DFT (LDA) predicts that MnFe₂Pd₄Ni₅ (space group Pmm2) has a net spin moment of 1.15 μ_B/atom. DFT-PBEsol gives ordered In₀.₅GaAl₀.₅O₃ (space group Cm) (+1.6% equibiaxial strain in (001)) a d_max from Al to its first coordination shell of 1.825 Å and an out-of-plane strain ε⊥ for the (001) orientation of -0.942 %. DFT-PBE predicts that Ti₂MoWCN (space group Imm2) (+1% equibiaxial strain in (001)) has a d_max from C to its first coordination shell of 2.160 Å and an out-of-plane strain ε⊥ for the (001) orientation of -0.998 %. PET-OMAD-S (machine-learned potential) gives Ta₂O₅ (space group Cmmm) (-1.6% equibiaxial strain in (001)) a cell volume per atom of 13.4 Å³/atom. As measured, unstrained Ta2O5 (Pmmm) has a volume of 12.73 Å³/atom (diffraction). DFT-PBE gives NbMo2Si6 (space group C222) a crystallographic density Dx of 5.998 g cm⁻³, a ⟨dNN⟩ of 2.559 Å, an a of 4.712 Å, a cell length b of 8.105 Å, a cell length c of 6.572 Å and a Mo-site bond length averaged over the 10 nearest neighbours of 2.659 Å. rSCAN predicts that Mn₃Fe₅ (space group Im3̄m) (remark: doubtful: it includes the strain energy of another functional's geometry) has an E_form of 0.25 eV atom⁻¹. DFT-PBE gives Co (space group Fm3̄m) an elastic stiffness coefficient c11 of 300.7 GPa, an elastic stiffness coefficient c12 of 184.8 GPa, an elastic stiffness coefficient c44 of 144.0 GPa, a ν (Hill average) of 0.305, a speed of sound (longitudinal, polycrystalline) of 6.302 km s⁻¹ and a polycrystalline transverse sound velocity of 3.336 km s⁻¹. In experiments on it, the C11 is 225 GPa (298 K), the C12 is 160 GPa (298 K), the C44 is 92 GPa (298 K) and the Poisson's ratio is 0.337 (β (fcc), 298 K). In experiments on Co (P63/mmc), the longitudinal speed of sound is 5.73 km/s (298 K). In experiments on Co (hcp, P63/mmc), the transverse speed of sound is 3.037 km/s (polycrystal). DFT-PBEsol gives W₂MoO₉ (space group Cmmm) (-0.75% axial strain in the [001] direction) (remark: doubtful: the gap is so narrow that the bands may be inverted) a direction-averaged hole mass mh (harmonic mean) of 1.839 m₀. PBEsol+U predicts that TiSiO₄ (space group P2) (-3.6% axial strain in the [010] direction) has a calculated bandgap energy of 3.96 eV. rigid-ion Morse (force field) predicts that Sc2ZnSiO6 (space group P-6m2) has a cell volume per atom of 11.2 Å³/atom. PET-OMat-S (machine-learned potential) gives IrCo2Ag (space group P3m1) an elastic stiffness coefficient c44 of 44.63 GPa, a ν (Hill average) of 0.324, a speed of sound (longitudinal, polycrystalline) of 4.619 km s⁻¹, a polycrystalline transverse sound velocity of 2.357 km s⁻¹ and a Debye characteristic temperature from elastic data of 328.8 K. GW (G₀W₀@LDA) gives Cd₃S₂Se (space group P3m1) a calculated direct band gap of 1.183 eV. DFT-PBEsol predicts that RuCo₃Si₄ (space group R3) (+1% equibiaxial strain in (0001)) has a net spin moment of 0.10 μ_B/atom. DFT-PBEsol gives RuNi₂Si₆ (space group I4/mmm) a N(E) within ~0.2 eV of EF of 0.279 states/eV per atom. DFT-PBE predicts that zinc-blende AlP (remark: without LO-TO splitting) has a highest Γ-point phonon frequency of 428 cm^-1. In the lab, it shows a zone-centre TO phonon of 54.6 meV (300 K). DFT-r2SCAN predicts that CrReO₆ (space group P4/mmm) (5 GPa) has a cell volume per atom of 12.1 Å³/atom. DFT-PBE predicts that ordered Mg₀.₇₅Zn₀.₂₅S₀.₅Se₀.₅ (space group I4/mmm) (+1.5% axial strain in the [100] direction) has a cell volume per atom of 19.2 Å³/atom. DFT-PBE gives LiPF₆ (space group R3̄) (+1% equibiaxial strain in (0001)) an εs of 6.7. DFT-r2SCAN gives phoenicochroite (CrPb₂O₅) a cell volume per atom of 16.2 Å³/atom. Experiment gives it a volume of 15.86 Å³/atom (diffraction). non-SCC DFTB+LJ (tight binding) predicts that h-BN (space group P63/mmc) has a calculated direct band gap of 3.421 eV. As measured, BN (hexagonal (layered), P63/mmc) has a smallest direct gap of 6.42 eV (film, 300 K, photocurrent excitation spectroscopy). DFT-r2SCAN predicts that PtCo₃GeSi₃ (space group Pm) (-1.2% equibiaxial strain in (001)) has a DOS at the Fermi level of 0.227 states/eV per atom, a strain energy of 4.236 meV per atom and an average in-plane normal stress (+ tensile, − compressive) of -4.366 GPa. rev-vdW-DF2 predicts that SnGe3S2Se2 (space group Pm) has a calculated bandgap energy of 0.75 eV. DFT-PBEsol gives wurtzite BeO (space group P63mc) (+1.5% uniaxial strain along [0001]) (remark: without LO-TO splitting) a highest Γ-point phonon frequency of 865 cm^-1. When unstrained BeO (bromellite, P63mc) is measured, the highest zone-centre phonon is 1097 cm⁻¹ (Raman). revTPSS gives NiCo2SiGe (space group P3m1) a calculated bandgap energy of 0.00 eV. DFT-PBEsol gives a sheet of BiSbTe3 (+0.8% biaxial strain in its plane) a lowest q = 0 optical phonon frequency ν_opt (minus sign if imaginary) of 42.67 cm^-1. DFT-PBE gives In (space group Fm3̄m) a crystallographic density Dx of 6.936 g cm⁻³, a ⟨dNN⟩ of 3.387 Å, an a of 4.791 Å and an In-site bond length averaged over the 12 nearest neighbours of 3.387 Å. Measurements on In (A6, I4/mmm) find a density of 7.31 g/cm³ (298 K). PET-OMAD-S (machine-learned potential) predicts that In8WSSe6 (space group P3m1) (remark: doubtful: it includes the strain energy of another functional's geometry) has an E_form of -0.18 eV atom⁻¹. DFT-PBE predicts that LaMnCrGe₂ (space group I4̄m2) (remark: not the ground state) has an E_form of -0.38 eV atom⁻¹. revTPSS predicts that ordered Hf₀.₅Zr₀.₅WRe (space group Imm2) (remark: doubtful: it includes the strain energy of another functional's geometry) has an E_form of -0.26 eV atom⁻¹. MACE-MPA-0 (machine-learned potential) gives MgMn₅S₃Se₃ (space group P3m1) (-1.5% equibiaxial strain in (101̄0)) a cell volume per atom of 24.5 Å³/atom. DFT-PBEsol gives Mg3Sb2 (space group P-3m1) an elastic stiffness coefficient c44 of 16.69 GPa, a ν (Hill average) of 0.317, a speed of sound (longitudinal, polycrystalline) of 4.167 km s⁻¹, a polycrystalline transverse sound velocity of 2.158 km s⁻¹ and a Debye characteristic temperature from elastic data of 243.3 K. Experimentally, it has a longitudinal speed of sound of 3.794 km/s (polycrystal, resonant ultrasound spectroscopy), a transverse speed of sound of 1.98 km/s and a Debye temperature of 241 K (single crystal, calorimetric, T^3 term of low-temperature heat capacity). MACE-MPA-0 (machine-learned potential) gives TaWC₂ (space group R3̄m) (+2.4% axial strain in the [11̄00] direction) a cell volume per atom of 10.9 Å³/atom.